Simulation summary

When a GaAlNP(11-20) slab (P3m1) (6.9 Å slab) is calculated with SevenNet-l3i5 (machine-learned potential), the surface energy is 0.35 J/m2.
We ran DFT (r2SCAN) on a neutral missing Zn atom in ZnPb (Pm-3m) (32-atom supercell) (remark: doubtful) and found that its density of states within about 0.4 eV of the Fermi level is 0.437 states/eV per atom.
When Ni4TiSi3 (R3) is calculated with AM05, the density of states within about 0.4 eV of the Fermi level is 0.592 states/eV per atom.
When In5GaAs2P4 (P1) is calculated with r2SCAN+rVV10, the formation energy is -0.37 eV/atom.
In the lab, Hf2Cu (I4/mmm) shows a volume of 18.64 Å³/atom (diffraction). When C11b Hf2Cu is calculated with DFT-PBEsol, the volume is 18.0 Å³/atom.
We ran MACE-MPA-0+D3(BJ) (machine-learned potential) on PbSnO2 (P4/nmm) and found that its volume is 19.5 Å³/atom.
When Ge4SSe2Te (Pm) is calculated with DFT (LDA), the calculated widest gap near the Fermi level is 0.729 eV and the calculated gap between filled and empty levels is 0.729 eV.
When the (100) surface of Pb6S5Se (C2/m) (19.2 Å film) is calculated with PET-OMat-S (machine-learned potential), the surface energy is 0.34 J/m2.
As measured, bulk GaN (cubic, F-43m) has a band gap of 3.23 eV (300 K). We ran DFT (LDA) on a zincblende gallium(III) nitride(110) slab (F-43m) (4.8 Å slab) and found that its calculated smallest direct gap is 1.809 eV.
In experiments on undoped AlAs (zinc blende, F-43m), the band gap is 2.2 eV (300 K). When neutral Al on the As site in B3 aluminium arsenide (32-atom supercell) is calculated with HSE06+D3(BJ), the calculated widest gap near the Fermi level is 1.070 eV and the calculated gap between filled and empty levels is 0.000 eV.
When neutral Se on the Sn site (next to 3 S and 3 Se) in HfSn2S4Se2 (P3m1) (relative to the pure elements, supercell of 36 atoms) is calculated with PET-OMat-S (machine-learned potential) (remark: doubtful: it includes the strain energy of another functional's geometry), the formation energy is 1.66 eV.
When an atomically thin sheet of SnMoS4 (Cm) (2-layer) is calculated with PBE+D3(BJ), the cleavage energy is 0.48 J/m2.
We ran PET-OMat-S (machine-learned potential) on a CoNi2Al3(010) slab (P2_1/m) (4.0 Å slab) and found that its surface energy is 1.73 J/m2.
We ran DFT (r2SCAN) on an IrAl3(111) slab (Pm-3m) (6.7 Å slab) (remark: doubtful: it includes the strain energy of another functional's geometry) and found that its surface energy is 1.06 J/m2.
When a Ta substitutional on Ti in TiAl2 (Cmmm) (1 of 12 replaced) is calculated with PET-MAD-S 1.6 (machine-learned potential), the substitution energy is 0.47 eV.
When a Sn substitutional on Sb (site 1 of 2) in Ga3AsSb2 (P3m1) (in-plane biaxial strain of +3%, (0001) orientation (pseudocubic {111}), 1-in-8 substitution) is calculated with PBE+D3(BJ), the density of states within about 0.4 eV of the Fermi level is 0.146 states/eV per atom.